Computed values

We ran r2SCAN meta-GGA on Sc2TaPd9 (P4/mmm) and found that its bulk modulus K is 178 GPa.

When Y4PS3 (I4/mmm) is calculated with r2SCAN meta-GGA, the bulk modulus K is 96 GPa.

We ran r2SCAN meta-GGA on tetragonal intermetallic La₅AuIn₄ (P4/mmm, No. 123) and found that its bulk modulus K is 52 GPa.

When tetragonal intermetallic Ba₂Ga (I4/mmm, No. 139) is calculated with r2SCAN+rVV10, the bulk modulus K is 16 GPa.

When Mg4PdIn3 (P4/mmm) is calculated with r2SCAN meta-GGA, the bulk modulus K is 55 GPa.

We ran r2SCAN meta-GGA on tetragonal intermetallic SrLa₂Zn (P4/mmm, No. 123) and found that its bulk modulus K is 27 GPa.

When orthorhombic Zr₂MoO₄(PO₄)₂ (Pbcn, No. 60) is calculated with r2SCAN meta-GGA, the bulk modulus K is 67 GPa.

We ran r2SCAN meta-GGA on monoclinic intermetallic Ba₃Ir₄Zn₂ (C2/m, No. 12) and found that its bulk modulus K is 79 GPa.

When rhombohedral magnesium rhodium tin oxide (MgRh₂SnO₆) (R3, No. 146) is calculated with r2SCAN meta-GGA, the bulk modulus K is 204 GPa.

In the lab, CrB (Cmcm) shows a bulk modulus of 269 GPa (powder, X-ray diffraction under hydrostatic compression). We ran r2SCAN meta-GGA on tetragonal CrB (I41/amd) and found that its bulk modulus K is 272 GPa.

We ran r2SCAN meta-GGA on orthorhombic intermetallic Ca₅YAg₆ (Cmmm, No. 65) and found that its bulk modulus K is 44 GPa.

We ran r2SCAN meta-GGA on cubic intermetallic Ca₃Ir₄Ga₄ (I-43m, No. 217) and found that its bulk modulus K is 118 GPa.